Calculations on ordered Cd0.5Mg0.5CS3 (#148) (+1% biaxial strain in the (0001) plane) with PET-MAD-S 1.6 (machine-learned potential) yield an average volume per atom of 19.5 Å3/atom.
Calculations on ordered GaAs0.25Sb0.75 (#160) with PBE yield an average volume per atom of 28.7 Å3/atom.
Calculations on Fe6Li2Nd3 (#229) with PBE yield an average volume per atom of 17.2 Å3/atom.
With PBEsol, we obtain for AlAsPTl (#156) an average volume per atom of 24.8 Å3/atom.
With GFN1-xTB (tight binding), we obtain for ordered Ga0.5Al0.5P (#115) (+1.5% uniaxial strain along [100]) an average volume per atom of 22.1 Å3/atom.
Calculations on Ti3V2N5 (R-3m) (at 5 GPa) with PBEsol yield an average volume per atom of 8.8 Å3/atom.
With PBE, we obtain for Rb6InAlO6 (Cm) an average volume per atom of 21.9 Å3/atom.
With PET-MAD-S 1.6 (machine-learned potential), we obtain for ordered Hf0.25Zr0.75C (#123) (+1% biaxial strain in the (001) plane) an average volume per atom of 13.2 Å3/atom.
With r²SCAN+rVV10, we obtain for hexagonal CdH2O2 an average volume per atom of 9.7 Å3/atom. When CdH2O2 (Cm) is measured, the volume is 9.85 Å³/atom (diffraction).
Calculations on B2I8Mg (#164) with PBE+D3(BJ) yield an average volume per atom of 39.0 Å3/atom.
Calculations on wurtzite gallium antimonide (#186) with PET-MAD-S 1.6 (machine-learned potential) yield an average volume per atom of 28.9 Å3/atom.
With PET-MAD-S 1.6+D3(BJ) (machine-learned potential), we obtain for BiCa3O7Ta (#107) (at 2 GPa) an average volume per atom of 15.3 Å3/atom.
Calculations on silver nitrite (#44) (-1.2% uniaxial strain along [100]) with rev-vdW-DF2 yield an average volume per atom of 13.3 Å3/atom. Experiment gives unstrained AgNO2 (Imm2) a volume of 14.10 Å³/atom (diffraction).
Calculations on Hf2ZrNiSi4 (Pm) with MACE-MPA-0 (machine-learned potential) yield an average volume per atom of 16.2 Å3/atom.
Calculations on AlBi3O6 (#146) (-1.5% biaxial strain in the (0001) plane) with PBE yield an average volume per atom of 14.5 Å3/atom.
With PET-OMat-S (machine-learned potential), we obtain for Mg2S4SeSn3 (#44) an average volume per atom of 23.1 Å3/atom.
Calculations on C2Hf2N3Ti3 (#139) (+2.4% biaxial strain in the (001) plane) with LAK yield an average volume per atom of 11.4 Å3/atom.
Calculations on In2AlP2As (P3m1) with GFN1-xTB (tight binding) yield an average volume per atom of 24.5 Å3/atom.
Calculations on ordered Mg0.5Zn0.5O (#123) with LDA yield an average volume per atom of 9.2 Å3/atom.
With EAM (force field), we obtain for Ag2AlCu2 (#160) (-0.8% biaxial strain in the (0001) plane) an average volume per atom of 15.0 Å3/atom.
Calculations on Ga3AlN4 (Cm) (+1% biaxial strain in the (100) plane) with GFN1-xTB (tight binding) yield an average volume per atom of 13.0 Å3/atom.
Calculations on CsCl-type MgPd (#221) with PBEsol yield an average volume per atom of 15.6 Å3/atom. As measured, it has a volume of 15.78 Å³/atom (diffraction).
With PET-OMAD-S (machine-learned potential), we obtain for C4HfMoTa2 (#25) an average volume per atom of 11.0 Å3/atom.
Calculations on In2GaPAs2 (Immm) with PET-OMat-S (machine-learned potential) yield an average volume per atom of 21.6 Å3/atom.
Calculations on rock-salt indium monotelluride with LAK yield an average volume per atom of 32.6 Å3/atom. As measured, it has a volume of 29.22 Å³/atom (diffraction).
With PET-OMAD-S+D3(BJ) (machine-learned potential), we obtain for ordered Sc0.8Al0.1In0.1N (#166) (at 12 GPa) an average volume per atom of 10.2 Å3/atom.
Calculations on TaNbRu2Co2 (Imm2) with PBEsol yield an average volume per atom of 13.7 Å3/atom.
Calculations on 1T-NbTe2 (P-3m1) with optB88-vdW yield an average volume per atom of 27.8 Å3/atom. In the lab, NbTe2 (C2/m) shows a volume of 26.20 Å³/atom (diffraction).
Calculations on Cr2O15Sr5V3 (#164) with PBE+U yield an average volume per atom of 12.5 Å3/atom.
With PBEsol, we obtain for ordered In0.25Al0.75P0.5As0.5 (#25) (+1.5% biaxial strain in the (010) plane) an average volume per atom of 23.3 Å3/atom.
Calculations on ordered W0.875Mo0.125 (#12) (+1.2% biaxial strain in the (001) plane) with r2SCAN yield an average volume per atom of 16.1 Å3/atom.
Calculations on CaGe (#63) with LDA yield an average volume per atom of 23.1 Å3/atom.